Simulation summary

## L12 MnNi3 in Pm-3m, Al substituting for Ni, 4.17% Al
DFT (PBEsol) results
lattice parameter a: 3.516 Å
average of the 12 shortest interatomic distances from the doping site: 2.509 Å
relative change in volume per atom: 0.953 %

## rocksalt strontia in Fm-3m
rigid-ion Morse (force field) results
volume per atom: 17.0 Å^3/atom
experiment: volume 17.01 Å³/atom (diffraction)

## Cd6Zn4S6TeSe3 in P1
DFT (PBEsol) results
formation energy from the elements: -0.62 eV/atom

## BN in F-43m, (110) surface, 9.0 Å film
PBE0@PBE results
calculated direct band gap: 4.941 eV
experiment: BN (hexagonal (h-BN), P63/mmc): smallest direct gap 6.4 eV (film, 300 K, photocurrent spectroscopy)

## Cs2NiO2 in I4/mmm, (110) surface, 9.2 Å film
PBE+U results
magnetic moment per atom: 0.40 μ_B/atom

## TaMoSe4 in P-6m2, neutral Mo vacancy, 24-atom cell
DFT (PBE) results
electronic density of states near the Fermi level (within about 0.4 eV): 0.717 states/eV per atom

## Sn3SiO8 in Cmmm, point defect F_O (next to 1 Si and 2 Sn), substituted fraction x = 1/16
revPBE+D3(BJ) results
remark: doubtful: it includes the strain energy of another functional's geometry
energy of substitution: 0.42 eV

## InGa3O6 in Cm, neutral point defect V_Ga (site 1 of 3), calculated in a cell of 30 atoms
PBEsol+D3 results
total spin magnetic moment of the cell: 3 μ_B
largest atomic spin magnetic moment: 0.654 μ_B

## nickel monoaluminide in R-3m, (11-20) surface plane, film thickness 8.1 Å
DFT-LDA results
vacuum work function: 4.36 eV
experiment: NiAl (CsCl structure (B2), Pm-3m): work function 4.81 eV ((110) face, photoemission low-energy cutoff)

## SnGeSeTe in Pm, 2D sheet, N = 2 layers
GLLB-SC results
calculated band-gap energy: 1.19 eV

## SrHf5 in P2/m, (110) surface plane, film thickness 11.1 Å
DFT (r2SCAN) results
electronic density of states near the Fermi level (within about 0.2 eV): 1.197 states/eV per atom

## Ni3In2Bi2 in C2/m
DFT (PBE) results
electronic density of states near the Fermi level (within about 0.2 eV): 0.500 states/eV per atom